crystal; space group; case; functional; average volume per atom [Å³ per atom]; experiment
CaPdGa2Ge; I4mm, #107; -; DFT (PBEsol); 18.8; -
Ti2TaCu6; P6/mmm; -; DFT (r2SCAN); 13.2; -
Ba3GeO5; P-43m; -; rigid-ion Morse (force field); 19.9; -
Mg3Cd3Pt4Au2; I4/mmm, #139; -; hybrid DFT (HSE06); 17.0; -
SiTe2; Ibam, #72; -; DFT-LDA; 32.2; -
YSF; Pnma, #62; -1% biaxial strain in the (001) plane; DFT (PBEsol); 19.7; unstrained YSF (P63/mmc): volume = 19.88 Å³/atom (diffraction)
stannite Cu2ZnGeSe4; I-42m; +1% biaxial strain in the (001) plane; DFT (PBEsol); 21.6; unstrained Cu2ZnGeSe4 (I-42m): volume = 21.73 Å³/atom (diffraction)
TiMo2Co; Imm2; -; MACE-MPA-0 (machine-learned potential); 14.6; -
CaZn2Al2; I4/mmm, #139; -; r2SCAN+rVV10; 18.8; -
Cs2Li3I5; C2/m; -; DFT (r2SCAN); 39.5; -
Nb2Fe; I4/mcm, #140; -; r2SCAN+rVV10; 15.4; -
hcp Ba; P63/mmc; -; r2SCAN-L; 64.5; Ba (Im-3m): volume = 63.44 Å³/atom (300 K, diffraction)
NbRuZn2; P4/mmm; -; DFT (PBEsol); 14.5; -
Hf2SnSb3; P-4m2, #115; +1.5% biaxial strain in the (100) plane; hybrid DFT (HSE06); 24.0; -
Cs2Na2Mg4SbAs3; I4mm, #107; -3.6% biaxial strain in the (001) plane; DFT (PBEsol); 28.5; -
chalcopyrite CuInS2; -; -; DFT (PBEsol); 20.8; volume = 21.04 Å³/atom (diffraction)
CsKPdC2; P3m1, #156; -; DFT (r2SCAN); 27.0; -
Sr2P; R-3m, #166; -; vdW-DF2; 43.4; -
MgTi2C; R3m; -; DFT (PBEsol); 15.1; -
Pb6S3Se2Te; P3m1, #156; -; r2SCAN+rVV10; 34.9; -
InGaN2; P2/m, #10; -; hybrid DFT (HSE06); 11.0; -
Si3GeC6; Cm, #8; -; hybrid DFT (HSE06); 10.0; -
wurtzite GaAs; -; -; HISS; 22.4; GaAs (F-43m): volume = 22.59 Å³/atom (diffraction)
TiRhAs; F-43m, #216; -; MS2; 16.7; TiRhAs (Pnma): volume = 14.88 Å³/atom (diffraction)